| compound | symmetry | case | method | V/N [Å³ per atom] | measured |
|---|---|---|---|---|---|
| Re2WTaP4 | Fmm2 | - | PET-OMat-S (machine-learned potential) | 14.7 | - |
| Sn2ZnCdO6 | R3 | - | HSE06 | 12.2 | - |
| HfCuAgSe3 | Cmcm | - | r2SCAN | 20.7 | - |
| pyrite-type RuS2 | Pa-3 | at 3 GPa | PBEsol | 14.3 | RuS2 (Pa-3) at ambient pressure: volume = 14.72 Å³/atom (diffraction) |
| PdRb2F2Br2 | Pmm2 | - | r2SCAN+D3(BJ) | 26.9 | - |
| ZnMgNa2B2N4 | C222 | - | WC | 14.7 | - |
| ZnInAlSe3Te | P1 | - | LDA | 25.5 | - |
| černýite (SnCdCu2S4) | - | - | HISS | 21.3 | - |